Simulation summary

## Pb5Sn5S6Te4 (Cm, #8), under biaxial strain of -1.2% in the (100) plane
PBEsol results
volume: 27.4 Å³ per atom

## TiCu (Amm2, #38), uniaxial strain ∥ [100]: -2%
LDA results
computed band gap: 0.00 eV

## TiSnS4, freestanding sheet, both in-plane lattice constants changed by +2%
PBE results
electron affinity: 6.34 eV

## TaAs (I4_1md, #109), lattice fixed to that of MoAs
PBEsol results
shear modulus (Hill average): 112.1 GPa
Young's modulus (Hill average): 293.9 GPa
elastic constant C11: 401.3 GPa
elastic constant C12: 239.0 GPa
elastic constant C13: 193.7 GPa
elastic constant C33: 313.2 GPa

## Zn2NiO3 (P-3m1), -3% biaxial strain in the (0001) plane
r2SCAN+rVV10 results
computed band gap: 1.76 eV

## NbV2In (Ama2, #40), under biaxial strain of -1.5% in the (001) plane
PBE results
density of states within about 0.2 eV of the Fermi level: 1.183 states/eV per atom
energy relative to the unstrained cell: 4.939 meV/atom
mean in-plane stress, positive in tension: -3.356 GPa

## InBi (P6_3/mmc, #194)
PBE results
remark: doubtful
density of states within about 0.2 eV of the Fermi level: 0.610 states/eV per atom

## HfSn2GeO8 (Cmm2, #35), uniaxial strain ∥ [100]: +3%
LDA results
mean electron effective mass: 0.28 electron masses

## wurtzite CdO, under biaxial strain of -1% in the (0001) plane
PBEsol results
remark: doubtful
energy relative to the unstrained cell: 0.946 meV/atom

## La2TiGaO6 (P4/mmm, #123)
PBEsol results
volume: 11.8 Å³ per atom

## Ru6GeAs (R-3m, #166)
PBEsol results
formation energy: 0.19 eV per atom

## SnWO5 (Pmc2_1, #26), uniaxial strain ∥ [001]: +2%
PBEsol results
volume: 16.3 Å³ per atom

## Cd4As2Se (P-6m2, #187)
revTPSS results
remark: doubtful: it includes the strain energy of another functional's geometry
formation energy: -0.06 eV per atom

## ZrNbMo2Si4 (Pmmm), on the lattice of ZrNbTi2Si4
PBE results
density of states within about 0.2 eV of the Fermi level: 0.704 states/eV per atom

## In2AlP3 (P3m1, #156)
PET-OMat-S (machine-learned potential) results
elastic constant C44: 31.60 GPa
Poisson's ratio (Hill average): 0.271
Vickers hardness (empirical estimate): 5.347 GPa
longitudinal speed of sound in a polycrystal: 5.338 km/s
transverse speed of sound in a polycrystal: 2.992 km/s
elastic Debye temperature: 341.6 K

## Hf3WO8 (P-4m2, #115)
PET-OMAD-S (machine-learned potential) results
volume: 10.5 Å³ per atom

## CeO (Fm-3m), -1.5% biaxial strain in the (111) plane, other dimensions held
PBEsol results
remark: without LO-TO splitting
highest zone-center phonon frequency: 399 cm⁻¹

## FeZnTe2 (P-4m2, #115)
rev-vdW-DF2 results
largest spin moment on one atom: 2.694 μB

## Sr2GaSbO6 (Fm-3m)
HSE06 results
computed band gap: 2.81 eV
measured: Sr2GaSbO6 (I4/m): band gap 3.52 eV (powder, 295 K, diffuse reflectance)

## NiSi2 (Fm-3m, #225), uniaxial strain ∥ [111]: -2%
GFN1-xTB (tight binding) results
remark: without LO-TO splitting
highest zone-center phonon frequency: 207 cm⁻¹

## WPCl, freestanding sheet
PBE results
computed band gap: 0.77 eV

## RhIrAl2 (P4/mmm, #123)
MACE-MPA-0 (machine-learned potential) results
volume: 13.6 Å³ per atom

## Ga3AlN4 (P3m1, #156), uniaxial strain ∥ [0001]: +1%
LDA results
computed smallest direct gap: 2.058 eV
measured: Ga3AlN4 (alloy, P63mc): band gap 3.95 eV (film, 106 nm, 300 K, spectroscopic ellipsometry)

## Ag2Bi (P6/mmm, #191)
PBE results
lowest optical phonon at the zone centre (negative if imaginary): 21.20 cm⁻¹